Computed values

[HSE06] trigonal GaCu2ScO4 (#164), +0.75% biaxial strain parallel to (0001): theoretical band-gap energy = 2.43 eV
[HSE06] orthorhombic Mo3Ti5 (#25): theoretical band-gap energy = 0.00 eV [expt.: Ti0.625Mo0.375 (alloy, bcc, Im-3m): band gap 0 eV (a metal, no gap)]
[HSE06] trigonal SnCd5S4Te2 (#156), with the lattice vectors of Cd5ZnS4Te2: theoretical band-gap energy = 0.97 eV
[QSGW] tetragonal GaLiS2 (#122): theoretical band-gap energy = 5.37 eV [expt.: GaLiS2 (orthorhombic Pna21): band gap 4.15 eV (single crystal, optical absorption)]
[HSE06] monoclinic NaHTe (#5): theoretical band-gap energy = 3.28 eV
[HSE06] monoclinic CdZn2BeSeTe3 (#6), at 4 gigapascals: theoretical band-gap energy = 1.92 eV
[GLLB-SC] GeSi5 (P3m1): theoretical band-gap energy = 0.97 eV
[HSE06] B2PAs (P-4m2), -1.5% biaxial strain in the (100) plane: theoretical band-gap energy = 1.59 eV
[HSE06] Na4SiCN4 (C2/m): theoretical band-gap energy = 2.21 eV
[HSE06] Ta7Pt (I4/mmm), -1.5% uniaxial strain along [100]: theoretical band-gap energy = 0.00 eV
[HISS+SOC] MoO2F2 (Pmc21): theoretical band-gap energy = 4.60 eV
[r2SCAN+rVV10] Sr4Te3 (R-3m), at 0.5 GPa: theoretical band-gap energy = 0.00 eV
[HSE12s] Ti2Pt2SnSi (P-4m2), on the lattice of Ti2Pt2GeSi: theoretical band-gap energy = 1.43 eV
[HISS] tetragonal Ga2CuAg (#139): theoretical band-gap energy = 0.00 eV
[BEEF-vdW] CuHg2InSe4 (I-4), +1% biaxial strain in the (001) plane: theoretical band-gap energy = 0.00 eV
[GFN1-xTB (tight binding)] rhombohedral Ge3C (#160), uniaxial [11-20] strain of -2.25%: theoretical band-gap energy = 0.00 eV
[HSE06] tetragonal RuNbV2 (#123): theoretical band-gap energy = 0.00 eV
[HSE06] monoclinic PdBaO3 (#12): theoretical band-gap energy = 3.21 eV
[HSEsol] MnP-type WP (Pnma), +2% uniaxial strain along [100]: theoretical band-gap energy = 0.00 eV [expt.: unstrained WP (B31, Pnma): band gap 0 eV (a metal, no gap)]
[HSE06] Sr2Li2HfSe5 (C2/m), -0.5% biaxial strain in the (001) plane: theoretical band-gap energy = 1.50 eV
[HSE12s] orthorhombic AlZr (#62): theoretical band-gap energy = 0.00 eV [expt.: AlZr (Cmcm): band gap 0 eV (metallic, no gap)]
[HSE06] Gd3GaO (P-4m2): theoretical band-gap energy = 0.00 eV
[PBEsol] CaCdGe (P4/nmm), on the lattice of CaMgGe: theoretical band-gap energy = 0.00 eV
[HSE06] triclinic ordered Si0.5Ge0.5O2 (#1), +1% biaxial strain parallel to (100): theoretical band-gap energy = 6.38 eV